DFT results

| Formula | Symmetry | Case | measured | Method | Result |
|---|---|---|---|---|---|
| orthorhombic iron rhodium germanide (FeRh4Ge3) | Pbam, no. 55 | - | - | PBE | formation energy -0.35 eV/atom |
| triclinic calcium zirconium carbide (CaZrC4) | P-1, no. 2 | P-1 chemical order, 50% hetero-pairs | - | PBEsol | density 3.921 g/cm³; mean distance to the nearest neighbour 1.659 Å; lattice constant a 3.514 Å; lattice constant b 3.906 Å; lattice constant c 6.431 Å |
| orthorhombic SbBiO4 | Cmcm, no. 63 | - | SbBiO4 (C2/c): volume 12.86 Å³/atom (293 K, diffraction) | PBEsol | volume 14.5 Å³/atom |
| Ti4MoCN4 | Imm2 | - | - | PBE | lattice constant a 3.012 Å; lattice constant b 4.270 Å; lattice constant c 15.22 Å; density 6.030 g/cm³; mean distance to the nearest neighbour 2.125 Å; shortest distance from Mo to its first shell of neighbours 2.135 Å |